Relaxed structures from a DFT study of vanadium (V, which isn't a vacancy) on As's site in As2Te3 (C2/m)

They can include metastable forms and reference structures, such as a clean host or a free molecule. Learned potentials proposed many of the starting structures, and made any amorphous part.

A periodic cell (As19Te30V, charge +1, net moment 1 μB), relaxed in DD-RSH-CAM:
50
Lattice="-0.8559 0 9.9521 7.3066 -10.0542 0.0239 7.3066 10.0542 0.0239" pbc="T T T"
Te 5.44 -1.983 0.264
Te 5.445 1.983 0.263
Te 5.379 -6.072 0.367
Te 5.388 6.079 0.366
Te 12.68 0.002 0.475
As 10.151 -3.952 1.402
As 2.953 -2.026 1.437
As 10.144 0 1.436
As 2.959 2.023 1.441
As 10.141 3.953 1.401
Te 7.325 -0.003 2.546
Te 7.431 -4.074 2.673
Te 7.419 4.073 2.67
Te 7.596 -8.036 2.854
Te 7.591 8.036 2.853
Te 3.721 -4.08 3.421
Te 3.768 -0.005 3.414
Te 3.731 4.075 3.43
Te 10.78 -1.975 3.471
Te 10.778 1.976 3.466
As 8.252 -1.993 4.116
As 8.249 1.992 4.11
As 8.565 -6.026 4.314
As 1.298 -0.002 4.31
As 8.557 6.021 4.308
As 5.104 -2.088 5.609
As 5.105 2.089 5.608
As 5.317 -6.065 5.783
As 12.731 0.004 5.84
As 5.314 6.066 5.777
Te 10.233 0.004 6.582
Te 10.157 -3.962 6.663
Te 2.691 -1.995 6.674
Te 2.692 1.994 6.677
Te 10.157 3.961 6.661
Te 6.008 -0.003 7.105
Te 6.24 -3.997 7.185
Te 6.243 4 7.179
Te 6.325 -8.04 7.346
Te 6.323 8.044 7.34
V 3.596 -0.001 8.463
As 3.612 -4.116 8.588
As 10.934 -1.954 8.592
As 10.933 1.956 8.598
As 3.621 4.118 8.592
Te 8.395 -2.003 9.602
Te 8.391 1.992 9.599
Te 8.418 -6.035 9.686
Te 1.163 0.001 9.734
Te 8.406 6.031 9.678

A periodic cell (As19Te30V, net moment 2 μB), relaxed in HSE06:
50
Lattice="-0.8559 0 9.9521 7.3066 -10.0542 0.0239 7.3066 10.0542 0.0239" pbc="T T T"
Te 5.416 -1.96 0.221
Te 5.418 1.961 0.222
Te 5.391 -6.058 0.36
Te 5.392 6.058 0.363
Te 12.69 -0.003 0.46
As 10.191 -3.948 1.422
As 2.966 -2.012 1.405
As 10.197 -0.002 1.435
As 2.97 2.022 1.407
As 10.189 3.941 1.416
Te 7.383 0 2.585
Te 7.466 -4.071 2.697
Te 7.47 4.071 2.701
Te 7.627 -8.042 2.892
Te 7.629 8.04 2.897
Te 3.812 0 3.423
Te 3.759 4.088 3.444
Te 3.767 -4.091 3.456
Te 10.822 -1.984 3.458
Te 10.827 1.977 3.454
As 8.315 -1.996 4.123
As 8.321 1.993 4.123
As 8.607 -6.028 4.318
As 1.369 0 4.323
As 8.613 6.025 4.324
As 5.051 -2.088 5.554
As 5.063 2.081 5.566
As 5.218 -6.056 5.744
As 12.67 -0.001 5.844
As 5.235 6.059 5.756
Te 10.206 -0.002 6.646
Te 10.105 -3.964 6.688
Te 2.68 -1.984 6.666
Te 2.685 1.986 6.667
Te 10.095 3.96 6.694
Te 6.198 -4.003 7.108
Te 5.95 -0.001 7.068
Te 6.205 4.001 7.119
Te 6.278 -8.027 7.293
Te 6.284 8.031 7.302
V 3.584 0 8.434
As 3.61 -4.115 8.6
As 10.925 -1.964 8.6
As 10.926 1.962 8.595
As 3.613 4.118 8.599
Te 8.418 -2.005 9.632
Te 8.418 2 9.633
Te 8.429 -6.043 9.703
Te 8.429 6.04 9.705
Te 1.18 -0.003 9.752

A periodic cell (As19Te30V, charge -1, net moment 3 μB), relaxed in HSE06:
50
Lattice="-0.8559 0 9.9521 7.3066 -10.0542 0.0239 7.3066 10.0542 0.0239" pbc="T T T"
Te 5.392 -1.986 0.258
Te 5.392 1.986 0.259
Te 5.385 -6.063 0.367
Te 5.384 6.063 0.37
Te 12.68 -0.001 0.472
As 10.182 -3.962 1.427
As 2.928 -2.004 1.407
As 10.179 0.002 1.398
As 2.93 2.004 1.409
As 10.184 3.959 1.424
Te 7.351 0 2.544
Te 7.462 -4.083 2.688
Te 7.462 4.083 2.689
Te 7.623 -8.041 2.947
Te 7.624 8.037 2.946
Te 3.758 -4.123 3.432
Te 10.79 -1.97 3.429
Te 3.82 -0.002 3.416
Te 10.795 1.967 3.427
Te 3.757 4.12 3.43
As 8.286 -1.988 4.094
As 8.291 1.987 4.092
As 8.621 -6.016 4.342
As 8.622 6.011 4.342
As 1.392 -0.002 4.367
As 5.065 -2.063 5.547
As 5.067 2.066 5.548
As 5.262 -6.048 5.779
As 5.268 6.049 5.786
As 12.737 -0.003 5.891
Te 2.682 -2.028 6.618
Te 10.257 -0.002 6.612
Te 2.682 2.027 6.618
Te 10.129 -3.944 6.671
Te 10.127 3.941 6.672
Te 5.961 0.001 7.038
Te 6.22 -3.98 7.132
Te 6.22 3.977 7.136
Te 6.319 -8.015 7.341
Te 6.322 8.014 7.347
V 3.569 -0.001 8.427
As 3.631 -4.073 8.617
As 10.915 -1.99 8.591
As 10.916 1.987 8.587
As 3.628 4.075 8.621
Te 8.409 -2.011 9.597
Te 8.407 2.006 9.594
Te 8.424 -6.054 9.687
Te 8.425 6.05 9.684
Te 1.129 -0.001 9.777

A periodic cell (As19Te30V, net moment 2 μB), relaxed in DD-RSH-CAM:
50
Lattice="-0.8559 0 9.9521 7.3066 -10.0542 0.0239 7.3066 10.0542 0.0239" pbc="T T T"
Te 5.445 -1.977 0.263
Te 5.448 1.977 0.261
Te 5.401 -6.065 0.367
Te 5.404 6.065 0.368
Te 12.691 -0.002 0.46
As 10.183 -3.968 1.418
As 2.961 -2.011 1.426
As 10.175 -0.002 1.437
As 2.965 2.018 1.424
As 10.179 3.962 1.416
Te 7.374 -0.001 2.596
Te 7.452 -4.082 2.686
Te 7.453 4.081 2.692
Te 7.599 -8.036 2.852
Te 7.6 8.034 2.857
Te 3.762 -4.076 3.44
Te 3.786 0 3.422
Te 3.755 4.073 3.43
Te 10.831 -1.996 3.466
Te 10.835 1.989 3.462
As 8.315 -2.009 4.129
As 8.319 2.005 4.13
As 8.588 -6.039 4.313
As 1.319 0 4.29
As 8.593 6.036 4.318
As 5.085 -2.094 5.591
As 5.097 2.088 5.601
As 5.24 -6.05 5.748
As 12.65 0.001 5.822
As 5.255 6.053 5.757
Te 10.181 -0.002 6.63
Te 10.109 -3.978 6.67
Te 2.684 -1.991 6.668
Te 2.69 1.991 6.668
Te 10.099 3.975 6.676
Te 6.225 -4 7.147
Te 5.999 -0.002 7.078
Te 6.232 3.998 7.156
Te 6.284 -8.032 7.285
Te 6.291 8.037 7.29
V 3.611 0 8.458
As 3.616 -4.102 8.595
As 10.924 -1.967 8.596
As 10.924 1.966 8.594
As 3.62 4.105 8.591
Te 8.4 -2.005 9.627
Te 8.399 2 9.63
Te 8.417 -6.042 9.681
Te 1.179 -0.003 9.731
Te 8.414 6.039 9.684

A periodic cell (As19Te30V, charge -1, net moment 3 μB), relaxed in DD-RSH-CAM:
50
Lattice="-0.8559 0 9.9521 7.3066 -10.0542 0.0239 7.3066 10.0542 0.0239" pbc="T T T"
Te 5.426 -2.006 0.282
Te 5.428 2.006 0.286
Te 5.399 -6.08 0.369
Te 5.398 6.079 0.372
Te 12.694 0 0.492
As 10.163 -3.957 1.422
As 2.928 -2.018 1.417
As 10.163 -0.001 1.401
As 2.93 2.017 1.42
As 10.166 3.957 1.417
Te 7.34 0.001 2.531
Te 7.452 -4.094 2.68
Te 7.452 4.092 2.68
Te 7.634 -8.04 2.961
Te 7.634 8.037 2.96
Te 3.782 -4.125 3.431
Te 10.786 -1.973 3.441
Te 3.857 -0.002 3.416
Te 10.79 1.97 3.436
Te 3.78 4.123 3.43
As 8.267 -1.992 4.095
As 8.271 1.992 4.095
As 8.636 -6.016 4.365
As 1.417 -0.002 4.394
As 8.637 6.011 4.364
As 5.031 -2.059 5.523
As 5.032 2.061 5.525
As 5.265 -6.036 5.765
As 5.27 6.037 5.773
As 12.768 -0.003 5.89
Te 2.633 -2.05 6.598
Te 10.27 -0.002 6.592
Te 2.63 2.05 6.596
Te 10.123 -3.943 6.668
Te 10.122 3.942 6.669
Te 5.975 0 6.998
Te 6.215 -3.969 7.129
Te 6.216 3.966 7.133
Te 6.333 -8.002 7.348
Te 6.337 8.001 7.353
V 3.561 0.001 8.433
As 3.642 -4.084 8.615
As 10.934 -1.976 8.591
As 10.935 1.973 8.586
As 3.64 4.085 8.618
Te 8.396 -2.01 9.587
Te 8.396 2.005 9.587
Te 8.407 -6.047 9.679
Te 8.409 6.045 9.675
Te 1.091 -0.002 9.808
